First-principles data

DFT-PBE run on ordered Hf0.5Zr0.5O2 (No. 65), +4.5% shear deformation between [100] and [010] (remark: without LO-TO splitting) finished: highest zone-center phonon frequency = 762 cm-1
Stillinger-Weber (force field) run on wurtzite HgSe (P63mc) (remark: without LO-TO splitting) finished: highest zone-center phonon frequency = 216 cm-1; vs experimental value: HgSe (F-43m): highest zone-centre phonon = 133 cm⁻¹ (90 K, Raman scattering)
PET-OMat-S (machine-learned potential) run on ordered Mg0.2Zn0.8S (No. 160) (remark: without LO-TO splitting) finished: highest zone-center phonon frequency = 383 cm-1
DFT-PBE run on Au2Sr (No. 191), -1.5% (0001) biaxial strain, out-of-plane dimension fixed (remark: without LO-TO splitting) finished: highest zone-center phonon frequency = 128 cm-1
SevenNet-l3i5 (machine-learned potential) run on CaBe2CS (P3m1), +2.4% biaxial strain in the (0001) plane (remark: without LO-TO splitting) finished: highest zone-center phonon frequency = 841 cm-1
DFT-PBEsol run on ordered In0.5Ga0.5N (No. 156) (remark: without LO-TO splitting) finished: highest zone-center phonon frequency = 647 cm-1
DFT-PBE run on SiSn (Pmma) (remark: without LO-TO splitting) finished: highest zone-center phonon frequency = 385 cm-1
PET-MAD-S 1.6+D3(BJ) (machine-learned potential) run on 2H delafossite copper indium oxide (remark: without LO-TO splitting) finished: highest zone-center phonon frequency = 723 cm-1; vs experimental value: CuInO2 (3-layer polytype, R-3m): highest zone-centre phonon = 678 cm⁻¹ (powder, Raman)
SevenNet-l3i5 (machine-learned potential) run on Na2HOI (No. 62) (remark: without LO-TO splitting) finished: highest zone-center phonon frequency = 3689 cm-1
GFN1-xTB (tight binding) run on carborundum (No. 44) (remark: without LO-TO splitting) finished: highest zone-center phonon frequency = 861 cm-1; vs experimental value: SiC (3-layer polytype, F-43m): highest zone-centre phonon = 795 cm⁻¹ (Raman)
DFT-PBEsol run on ordered In0.5Ga0.5P0.5Sb0.5 (No. 156), cell parameters taken from InGaAsSb (remark: without LO-TO splitting) finished: highest zone-center phonon frequency = 304 cm-1
DFT-PBE run on phase III nitrate of potash, uniaxial [1-100] strain of +3% (remark: without LO-TO splitting) finished: highest zone-center phonon frequency = 1343 cm-1
MACE-MPA-0 (machine-learned potential) run on NiCo2Ru (No. 156) (remark: without LO-TO splitting) finished: highest zone-center phonon frequency = 250 cm-1
SevenNet-0 (machine-learned potential) run on Zr2GeO6 (P-3m1) (remark: without LO-TO splitting) finished: highest zone-center phonon frequency = 586 cm-1
DFT-r2SCAN run on SiGe (Pmna), -3% biaxial strain in the (001) plane (remark: without LO-TO splitting) finished: highest zone-center phonon frequency = 521 cm-1; vs experimental value: Si0.5Ge0.5 (diamond-type random alloy, Fd-3m): highest zone-centre phonon = 490 cm⁻¹ (film, 300 K, Raman scattering)
PET-MAD-S 1.6+D3(BJ) (machine-learned potential) run on CsHgSb (P63/mmc) (remark: without LO-TO splitting) finished: highest zone-center phonon frequency = 136 cm-1
DFT (LDA) run on ordered CaSiS1.5Te1.5 (No. 12) (remark: without LO-TO splitting) finished: highest zone-center phonon frequency = 480 cm-1
rigid-ion Morse (force field) run on cuprite dicopper oxide, +0.75% biaxial strain parallel to (001) (remark: without LO-TO splitting) finished: highest zone-center phonon frequency = 713 cm-1; vs experimental value: unstrained Cu2O (cuprite, Pn-3m): highest zone-centre phonon = 605 cm⁻¹ (single crystal, infrared reflectance with Kramers-Kronig transformation)
PET-MAD-S 1.6 (machine-learned potential) run on Ti6CN5 (No. 164) (remark: without LO-TO splitting) finished: highest zone-center phonon frequency = 625 cm-1
PET-OMat-S (machine-learned potential) run on Al2CoNi2Pt (No. 99) (remark: without LO-TO splitting) finished: highest zone-center phonon frequency = 325 cm-1
PET-OMat-S (machine-learned potential) run on CoPdSi (F-43m) (remark: without LO-TO splitting) finished: highest zone-center phonon frequency = 360 cm-1
MACE-MPA-0 (machine-learned potential) run on AgZr3 (No. 221) (remark: without LO-TO splitting) finished: highest zone-center phonon frequency = 177 cm-1
PBE+D3(BJ) run on 2H-tungsten(IV) selenide, -3.6% biaxial strain parallel to (0001) (remark: without LO-TO splitting) finished: highest zone-center phonon frequency = 314 cm-1; vs experimental value: unstrained WSe2 (P63/mmc): highest zone-centre phonon = 310 cm⁻¹ (resonant Raman scattering)
PET-OMat-S (machine-learned potential) run on Co2Ni2SnSi7 (Fmm2) (remark: without LO-TO splitting) finished: highest zone-center phonon frequency = 390 cm-1